First-principles data

Task: estimate the DFT-PBE result for ScBa2NbO6 (P4/mmm) (remark: doubtful).
Answer: hole effective mass (harmonic mean over directions) 1.660 mₑ

Task: estimate the DFT-PBE result for InGa5P6 (Cm).
Answer: hole effective mass (harmonic mean over directions) 0.194 mₑ, G_Hill 46.33 GPa, Young's modulus (Voigt–Reuss–Hill average) 114.7 GPa, Poisson's ratio (Hill) 0.238 and Vickers hardness (empirical model) 6.996 GPa

Q: What does DFT-PBE give for GeSiO4 (Imm2) (remark: doubtful)?
A: The hole effective mass (harmonic mean over directions) is 2.215 mₑ.

Q: What does DFT (LDA) give for SnSi3O8 (Immm)?
A: The hole effective mass (harmonic mean over directions) is 1.354 mₑ.

Task: estimate the DFT-PBEsol result for InPO4 (P3_121) (remark: doubtful).
Answer: hole effective mass (harmonic mean over directions) 3.999 mₑ

Task: estimate the DFT-PBEsol result for a two-dimensional crystal of Bi4S3Te3 (+2.4% biaxial strain in its plane) (remark: doubtful).
Answer: hole effective mass (harmonic mean over directions) 0.495 mₑ

Q: What does PBE+D3(BJ) give for ScCl3 (R-3) (+3% biaxial strain in the (0001) plane)?
A: The hole effective mass (harmonic mean over directions) is 1.405 mₑ, the strain energy is 7.971 meV per atom and the average in-plane stress (σ_xx + σ_yy)/2 (tensile > 0) is 1.580 GPa.

Task: estimate the PBE+D3 result for LiAgH2 (R-3m).
Answer: hole effective mass (harmonic mean over directions) 0.170 mₑ, G_Hill 17.21 GPa, Young's modulus (Voigt–Reuss–Hill average) 44.49 GPa, elastic stiffness constant C11 64.51 GPa and elastic stiffness constant C12 19.20 GPa

Task: estimate the DFT-PBEsol result for a two-dimensional crystal of In3GaSe4 (remark: doubtful).
Answer: hole effective mass (harmonic mean over directions) 7.691 mₑ

Task: estimate the DFT-PBEsol result for Cs3LaBr6 (Fm-3m) (on the lattice of Cs3YBr6) (remark: doubtful).
Answer: hole effective mass (harmonic mean over directions) 2.229 mₑ

Q: What does rev-vdW-DF2 give for 3R-MoSe2 (+0.75% biaxial strain in the (0001) plane)?
A: The hole effective mass (harmonic mean over directions) is 0.899 mₑ, the strain energy is 1.465 meV per atom and the average in-plane stress (σ_xx + σ_yy)/2 (tensile > 0) is 1.474 GPa.
As measured, MoSe2 (P63/mmc) has a hole mass of 0.6 m_e (monolayer, 80 K, micro-ARPES).

Task: estimate the PBE+D3(BJ) result for Ga4TeSe2S (P3m1).
Answer: hole effective mass (harmonic mean over directions) 0.272 mₑ, G_Hill 20.00 GPa, Young's modulus (Voigt–Reuss–Hill average) 49.32 GPa, elastic stiffness constant C11 89.71 GPa and elastic stiffness constant C12 23.06 GPa

Q: What does DFT (LDA) give for In3GaN4 (P63mc) (-1% biaxial strain in the (10-10) plane) (remark: doubtful: the gap is so narrow that the bands may be inverted)?
A: The hole effective mass (harmonic mean over directions) is 0.107 mₑ.

Task: estimate the DFT-PBE result for Fe2Ga3Al3 (P2/m) (remark: doubtful: the gap is so narrow that the bands may be inverted).
Answer: hole effective mass (harmonic mean over directions) 0.965 mₑ

Task: estimate the mBJ result for Mg3SeTe2 (P3m1).
Answer: hole effective mass (harmonic mean over directions) 0.603 mₑ

Q: What does DFT-PBEsol give for Sn3SiC4 (P-43m)?
A: The hole effective mass (harmonic mean over directions) is 0.500 mₑ.

Task: estimate the DFT-PBEsol result for Ge3Sn3N8 (Pm) (remark: doubtful).
Answer: hole effective mass (harmonic mean over directions) 2.605 mₑ

Q: What does DFT (LDA) give for BaCdFeH6 (F-43m) (remark: doubtful)?
A: The hole effective mass (harmonic mean over directions) is 6.392 mₑ.

Q: What does WC give for Ba2Sb2O5 (P2_1/c) (remark: doubtful)?
A: The hole effective mass (harmonic mean over directions) is 1.294 mₑ.

Task: estimate the DFT-PBEsol result for CaGeCS (Pmm2) (remark: doubtful: the gap is so narrow that the bands may be inverted).
Answer: hole effective mass (harmonic mean over directions) 1.633 mₑ

Task: estimate the DFT-PBE result for Ga4AlP5 (I-4m2).
Answer: hole effective mass (harmonic mean over directions) 0.230 mₑ, G_Hill 50.32 GPa, Young's modulus (Voigt–Reuss–Hill average) 124.2 GPa, elastic stiffness constant C11 153.8 GPa and elastic stiffness constant C12 26.01 GPa

Q: What does GFN1-xTB (tight binding) give for AlB5N6 (R32)?
A: The hole effective mass (harmonic mean over directions) is 1.432 mₑ.

Q: What does RPBE give for PbSi2N4 (P2_1/m) (remark: doubtful)?
A: The hole effective mass (harmonic mean over directions) is 1.629 mₑ.

Task: estimate the mBJ result for LiGaO2 (P4_12_12).
Answer: hole effective mass (harmonic mean over directions) 2.056 mₑ

Task: estimate the GFN1-xTB (tight binding) result for SnSi7C8 (Pm).
Answer: hole effective mass (harmonic mean over directions) 1.151 mₑ, G_Hill 124.8 GPa, Young's modulus (Voigt–Reuss–Hill average) 309.5 GPa, Poisson's ratio (Hill) 0.240 and Vickers hardness (empirical model) 18.85 GPa

Task: estimate the r2SCAN+D3(BJ)-ATM result for InGa3TeSe3 (P3m1) (+3.6% shear strain between [1-100] and [11-20]).
Answer: hole effective mass (harmonic mean over directions) 0.266 mₑ, strain energy 3.423 meV per atom and shear stress component 1.114 GPa

Q: What does DFT-PBEsol give for InGa4P3As2 (R3m)?
A: The hole effective mass (harmonic mean over directions) is 0.142 mₑ.

Task: estimate the GLLB-SC result for 2H-WSe2 (P6_3/mmc) (-1% biaxial strain in the (0001) plane) (remark: doubtful).
Answer: hole effective mass (harmonic mean over directions) 0.885 mₑ
Experimentally, WSe2 (1H monolayer, P63/mmc) has a hole mass of 0.4 m_e (monolayer, doped, scanning SET compressibility).

Q: What does DFT-PBEsol give for Li2ZrF6 (P-31m) (+1% biaxial strain in the (0001) plane) (remark: doubtful)?
A: The hole effective mass (harmonic mean over directions) is 2.119 mₑ.

Task: estimate the DFT-PBEsol result for YNbO4 (P2/c).
Answer: hole effective mass (harmonic mean over directions) 1.715 mₑ, G_Hill 69.91 GPa, Young's modulus (Voigt–Reuss–Hill average) 183.2 GPa, Poisson's ratio (Hill) 0.310 and polycrystalline longitudinal sound velocity 6.700 km s⁻¹

Q: What does GLLB-SC give for InAlB2N4 (Pm) (+3% biaxial strain in the (010) plane) (remark: doubtful)?
A: The hole effective mass (harmonic mean over directions) is 0.600 mₑ.

Task: estimate the DFT-r2SCAN result for rock-salt ZnO.
Answer: hole effective mass (harmonic mean over directions) 0.779 mₑ
As measured, ZnO (P63mc) has a hole mass of 0.59 m_e (overall value).